{"formula": "tetragonal strontium magnesium tungstate", "case": "-1% biaxial strain in the (001) plane", "xc": "PBEsol", "strain energy [meV/atom]": 2.130, "average in-plane normal stress (+ tensile, − compressive) [GPa]": -2.560}
{"formula": "NbO8Zr3", "sg": "P-4m2, tetragonal", "xc": "MACE-MPA-0 (machine-learned potential)", "formation enthalpy [eV/atom]": -3.2}
{"formula": "CaO6SrTi2", "sg": "I-42m, tetragonal", "xc": "PBEsol", "lattice constant a [Å]": 5.407, "cell length c [Å]": 7.809, "ρ_calc [g/cm3]": 4.646, "nearest-neighbor distance averaged over all atoms [Å]": 2.057, "shortest center-to-vertex distance in the O coordination polyhedron [Å]": 1.949, "longest O–X distance (X = first-shell neighbor) [Å]": 1.952}
{"formula": "KNbO3 (potassium metaniobate)", "sg": "Pm-3m, cubic", "case": "+3% biaxial strain in the (001) plane", "xc": "PET-MAD-S 1.6+D3(BJ) (machine-learned potential)", "lowest ω_opt(Γ) (< 0 if imaginary) [cm-1]": -309.8}
{"formula": "AsNb4P5Ta2", "sg": "Imm2, orthorhombic", "xc": "PBEsol", "volume [A^3/atom]": 16}
{"formula": "AgCo", "sg": "P-6m2, hexagonal", "xc": "MACE-MPA-0 (machine-learned potential)", "remark": "without LO-TO splitting", "highest-frequency Γ mode without LO–TO splitting [cm-1]": 189}
{"formula": "GeO8SiSn2", "sg": "I-4, tetragonal", "case": "+1.6% biaxial strain in the (110) plane, other dimensions held", "xc": "revTPSS", "computed minimum direct band gap [eV]": 1.489}
{"formula": "CdTe (cadmium(II) telluride)", "case": "+0.5% uniaxial strain along [111]", "xc": "PBE+D3(BJ)", "remark": "without LO-TO splitting", "highest-frequency Γ mode without LO–TO splitting [cm-1]": 144, "experimental value": "unstrained CdTe (F-43m): highest zone-centre phonon 141 cm⁻¹ (Raman scattering)"}
{"formula": "AuIn2", "sg": "Fm-3m, cubic", "xc": "rSCAN", "volume [A^3/atom]": 24, "experimental value": "volume 22.91 Å³/atom (diffraction)"}
{"formula": "Heusler CuRh2Sn", "case": "+1.2% biaxial strain in the (001) plane", "xc": "MACE-MPA-0 (machine-learned potential)", "volume [A^3/atom]": 15, "experimental value": "unstrained CuRh2Sn (Fm-3m): volume 14.51 Å³/atom (diffraction)"}
{"formula": "LuO3Sc", "sg": "P3m1, trigonal", "xc": "SevenNet-0 (machine-learned potential)", "C11 [GPa]": 258.6, "C12 [GPa]": 169.1, "C13 [GPa]": 114.7, "C33 [GPa]": 168.9, "C44 [GPa]": 73.39}
{"formula": "Sr2HfSnO6", "sg": "P4/m", "case": "-0.8% uniaxial strain along [100]", "xc": "SevenNet-0 (machine-learned potential)", "strain energy [meV/atom]": 0.511, "uniaxial normal stress (compression negative) [GPa]": -1.471}
{"formula": "MnSi (manganese silicide)", "sg": "P6_3/mmc, hexagonal", "case": "started as NiAs type", "xc": "LDA", "density of states N(E) averaged over approximately E_F ± 0.2 eV [states/eV per atom]": 0.956, "mean carrier speed at the Fermi energy [10⁵ m/s]": 2.880, "maximum spin magnetic moment on a single atom [μ_B]": 0.000, "experimental value": "MnSi (B20, P213): ordered moment 0.4 μB (for Mn, approximate, low-temperature helical phase)"}
{"formula": "Mo2S3Se", "case": "two-dimensional structure, -1.6% uniaxial strain along a shortest lattice vector", "xc": "PW91", "EA [eV]": 4.0}
{"formula": "BiGaInP", "sg": "R3m, rhombohedral", "xc": "PET-OMat-S (machine-learned potential)", "remark": "without LO-TO splitting", "highest-frequency Γ mode without LO–TO splitting [cm-1]": 308}
{"formula": "LiBiO3 (lithium bismuthate)", "sg": "R-3, rhombohedral", "xc": "PBEsol", "remark": "without LO-TO splitting", "highest-frequency Γ mode without LO–TO splitting [cm-1]": 542}